Computed values

At the r2SCAN meta-GGA level, Ba6HfO8 [Fm-3m] (temperature: 300) shows a phonon thermal conductivity along the c axis at room temperature from r2SCAN Boltzmann transport calculations of 1.84 W/(m K).
At the r2SCAN+rVV10 level, tetragonal V2O5 [P4/n] shows a V/N of 12.0 Å³ per atom. When V2O5 (Pmmn) is measured, the volume is 12.91 Å³/atom (diffraction).
At the LAK level, CaSiP2 [I-42d] shows a V/N of 22.3 Å³ per atom.
At the r2SCAN+rVV10 level, rhombohedral Sr2IrAl [R3m] shows a K0 of 31 GPa.
At the r2SCAN meta-GGA level, CdZnGa3As3S2 [Cmc21] shows a theoretical density of 4.97 g/cc, an energy relative to competing phases of 23 meV/atom and a crystal binding energy relative to isolated atoms of 3.16 eV atom⁻¹.
At the r2SCAN+rVV10 level, tetragonal BeInAlSiAs4 [I-4] shows a formation enthalpy of -0.36 eV atom⁻¹.
At the r2SCAN meta-GGA level, orthorhombic MoSb2O6 [Aea2] shows a clamped-ion dielectric permittivity ε(∞) of 5.62, a lowest optical phonon frequency at Γ of -26 1/cm and a maximum phonon frequency ω_max at Γ (with NAC) of 966 1/cm.
At the r2SCAN meta-GGA level, MgMn4Be10As10 [C2/m] shows a largest local moment of 4.36 Bohr magnetons, a saturation magnetic polarisation Js of 0.00 T and an energy by which FM order is favored over the best competing order of -38 meV per magnetic atom.
At the Meep, on r2SCAN+rVV10 with the gap of G0W0 from r2SCAN level, orthorhombic Ge2SbAs3 [Pbam] (gap: G0W0, wavelength: 365, period: 100, width: 30, height: 150) shows a wire-grid polarisation extinction ratio for 365 nm light of 62.2 dB and a pass-axis transmittance of the wire grid at 365 nm of 57 %.
According to HSE06 hybrid DFT, tetragonal Li5MgNbP4 [P-42m] has a formation enthalpy of -0.65 eV atom⁻¹.
At the r2SCAN+rVV10 level, trigonal CaSc4Se4I2 [P-3m1] shows a shear modulus G of 22 GPa and a Young's modulus E of 57 GPa.
According to r2SCAN meta-GGA, Mg5Re2H12 [R-3m] has a V/N of 9.7 Å³ per atom.